DFT results

Calculations on rhombohedral Nb3Mo3AlSn (#146) with r²SCAN yield an E_form of -0.21 eV per atom.
With DD-r2SCANH, we obtain for trigonal Dy2O2S (#164) (remark: 4f levels left out) an offset of the lowest direct gap above the band gap computed with DD-r²SCANH of 0.27 eV.
With r²SCAN, we obtain for Cu3PSe4 (Pmn21) a bulk modulus K of 72 GPa.
With Boltzmann equation in PET-MAD, on a structure that the potential relaxed and DFT didn't, we obtain for rhombohedral Ca2Zr3S8 (#166) (temperature: 300) a direction-averaged lattice thermal conductivity at 300 K from the phonon BTE with a machine-learning interatomic potential of 4.11 W m-1 K-1, a phonon thermal conductivity in the direction of highest conductivity at 300 K from Boltzmann transport calculations with an ML potential of 4.49 W m-1 K-1, a LTC in the most thermally resistive direction at 300 K from the phonon Boltzmann equation with MLIP force constants of 3.34 W m-1 K-1, a lattice thermal conductivity anisotropy ratio κ_max/κ_min at 300 K (BTE, machine-learned potential) of 1.35, a directionally averaged lattice thermal conductivity κ_L of the isotopically pure crystal at 300 K from the phonon BTE with an ML potential of 4.14 W m-1 K-1 and a MLIP-BTE average phonon linewidth normalized by frequency at 300 K of 2.71 %.
Calculations on trigonal CsPbLaF6 (#143) with a fit to the RPA's screening (on r2SCAN's bands) yield an inverse range of the dielectric screening of 1.36 Å⁻¹.
Calculations on orthorhombic Ba2Ni3N2 (#41) with PBEsol yield a net magnetization of 0.00 μB per atom.
With r²SCAN, we obtain for orthorhombic Gd5Y3O12 (#24) a frequency of the lowest-lying optic mode at the zone centre of 95 cm-1.
Calculations on monoclinic ordered Sc0.25Ga0.75N (#8) with Boltzmann equation in r2SCAN yield a wave-like tunneling fraction of the lattice thermal conductivity at 300 K from the Boltzmann transport equation with r2SCAN of 0.00 %, a max/min LTC anisotropy at 300 K (DFT-r2SCAN + BTE) of 1.50, a minimum over directions of the r2SCAN lattice thermal conductivity (LTC) at 300 K of 54.4 W m-1 K-1, a mean relative spectral width of the phonon modes at 300 K from Boltzmann transport theory at the r²SCAN level of 0.40 % and a lattice thermal conductivity (κ_xx + κ_yy + κ_zz)/3 at 300 K (r2SCAN, BTE) of 65.81 W m-1 K-1.
Calculations on orthorhombic Mn5As4 (#36) with r²SCAN yield a bulk modulus K of 70 GPa.
Calculations on orthorhombic BaSiN2 (#64) with HSE06 yield a calculated smallest valence-to-conduction band separation at the same k-point of 4.30 eV. Experiment gives it a band gap of 4.1 eV (powder, diffuse reflectance).
With r²SCAN, we obtain for tetragonal LiBeAs (#129) a net magnetization of 0.00 μB per atom.
Calculations on zinc-blende ZnSe (#216) (bands: hse06, direction: fastest, kelvin: 300, field: 100, length: 50, mass: 0.14, screening: 0.056) with ensemble Monte Carlo (on r2SCAN's valleys corrected by HSE06, with an input set by hand) (remark: with an input chosen by hand) yield a maximum of the electron velocity–field curve of 1.72 10⁷ cm/s, a field E at which electron v_d reaches 90% of v_max of 29 kV/cm, a threshold field E_th for peak electron velocity of 37 kV/cm, a relative decrease in electron velocity between the peak-velocity field and twice that field of 33 %, an electron drift velocity under an applied field of 100 kV/cm of 0.96 10⁷ cm/s and a mean electron energy ⟨E⟩ (F = 100 kV/cm) of 1.139 eV.